## CrN2W (Pmm2, No. 25), under +4.5% shear between [010] and [001]
GGA-PBEsol results
remark: doubtful
mean density of states in a window of roughly ±0.2 eV centred on EF: 0.615 states/eV per atom
average electron speed at the Fermi level: 3.392 10⁵ m/s
strain energy Es: 13.99 meV per atom
shear stress: 10.99 GPa

## O5Ta2 (Pmmn, No. 59)
GGA-PBEsol results
mean atomic volume: 13.8 Å3/atom
expt.: O5Ta2 (Pmmm): volume 12.73 Å³/atom (diffraction)

## AsIn2N (Cm, No. 8)
WC results
mean density of states in a window of roughly ±0.4 eV centred on EF: 0.114 states/eV per atom

## B2NP (Pmm2, No. 25)
DFT-LDA results
calculated energy gap: 0.39 eV